Simulation summary

| formula | symmetry | case | theory | remark | result | experimental value |
|---|---|---|---|---|---|---|
| Ca2Nb2O7 | Fd-3m | +1% biaxial strain in the (110) plane | HSE06@PBE | - | theoretical smallest direct gap 3.687 eV | - |
| Sr2FeOsO6 | P4/mmm | P4/mmm order with 67% unlike pairs | PET-OMat-S (machine-learned potential) | - | energy relative to the Fm-3m order 36.99 meV/atom | - |
| MgCd2Se3 | P3m1 | - | GGA-PBEsol | - | volume 27.4 Å³ per atom | - |
| Fe2OF3 | Cmcm | +1% biaxial strain in the (001) plane, other dimensions held | GGA-PBE | not the ground state | largest spin moment on one atom 3.949 μB; energy relative to the unstrained cell 1.178 meV/atom; mean in-plane stress, positive in tension 2.130 GPa | - |
| SnS2 (stannic sulfide) | - | two-dimensional crystal | GGA-PBE | - | electron affinity 5.26 eV | - |
| Cu4CdS5 | R3m | - | PET-OMAD-S (machine-learned potential) | without LO-TO splitting | top optical phonon 327 cm⁻¹ | - |
| ordered RuGe0.75Si0.25 | R3 | +1% biaxial strain in the (11-20) plane | PET-MAD-S 1.6 (machine-learned potential) | - | energy relative to the unstrained cell 2.481 meV/atom; mean in-plane stress, positive in tension 2.826 GPa | - |
| BN (boron nitride) | P63/mmc | started as NiAs type | DFT-LDA | - | theoretical smallest direct gap 5.117 eV | BN (hexagonal (layered), P63/mmc): smallest direct gap = 6.42 eV (film, 300 K, photocurrent excitation spectroscopy) |
| ordered In0.5Ga0.5P | P3m1 | - | r2SCAN meta-GGA | - | mean electron mass 0.09 electron masses | In0.5Ga0.5P (alloy, F-43m): electron mass = 0.092 m_e (film, optically detected cyclotron resonance) |
| NbTi4Zr2N7 | R-3m | +0.5% biaxial strain in the (0001) plane | r2SCAN+rVV10 | - | density of states within about 0.4 eV of the Fermi level 0.390 states/eV per atom; energy relative to the unstrained cell 0.701 meV/atom; mean in-plane stress, positive in tension 2.428 GPa | - |
| Nb2WC3 | P-3m1 | +2% biaxial strain in the (0001) plane | revPBE | - | theoretical band gap 0.00 eV | - |
| AgMo2Te4 | Fd-3m | - | PET-OMat-S (machine-learned potential) | - | lowest optical phonon at the zone centre (negative if imaginary) 12.65 cm⁻¹ | - |
| ordered W0.5Mo0.5S2 | P-6m2 | - | GFN1-xTB (tight binding) | doubtful: it relaxed to a cell whose proportions differ from the given one's by over 8%; without LO-TO splitting | top optical phonon 445 cm⁻¹ | - |
| Al4GaIn2P7 | Imm2 | +1% biaxial strain in the (001) plane | DFT-LDA | - | hole mass (harmonic mean over directions) 0.361 m_e | - |
| ordered GeS0.5Se0.5 | P21/m | +1.2% biaxial strain in the (001) plane | PW91 | - | hole mass (harmonic mean over directions) 0.637 m_e | - |
| ordered Cr2S1.5Se1.5 | R3 | +1.6% uniaxial strain along [0001] | GGA-PBEsol | - | largest spin moment on one atom 2.592 μB; energy relative to the unstrained cell 0.923 meV/atom; uniaxial stress, positive in tension 1.171 GPa | - |
| Mg3PAs | Cmme | -2% biaxial strain in the (100) plane | HSE06@PBE | - | theoretical smallest direct gap 1.491 eV | - |
| NiCo3Fe2 | Cm | +2.25% biaxial strain in the (100) plane | GGA-PBE | - | lattice constant a 8.260 Å; lattice constant b 4.096 Å; lattice constant c 5.026 Å; density 8.309 g/cm³; mean distance to the nearest neighbour 2.403 Å; shortest distance from Ni to its first shell of neighbours 2.453 Å | - |
| W3Ta2CN4 | Amm2 | -0.5% uniaxial strain along [001] | GGA-PBEsol | - | longest distance from C to its first shell of neighbours 2.220 Å; mean transverse strain 0.112 % | - |
| Ga2InYO6 | R32 | on the lattice of YInAl2O6 | WC | - | theoretical smallest direct gap 2.529 eV | - |
| ordered Sc0.875In0.125N | C2/m | +1.5% uniaxial strain along [010] | PET-OMAD-S (machine-learned potential) | - | volume 11.4 Å³ per atom | - |
| IrAs | P63/mmc | on the lattice of CoAs | r2SCAN meta-GGA | - | mean distance to the nearest neighbour 2.388 Å; mean distance from the Ir site to its 8 nearest neighbours 2.414 Å | - |
| AlGaInP3 | P3m1 | on the lattice of InGaAlAs3 | PET-OMat-S (machine-learned potential) | - | bulk modulus 38 GPa | - |
| NbHfCN | R3m | +3% uniaxial strain along [1-100] | WC | - | density of states within about 0.2 eV of the Fermi level 0.344 states/eV per atom; mean Fermi velocity 6.476 10⁵ m/s | - |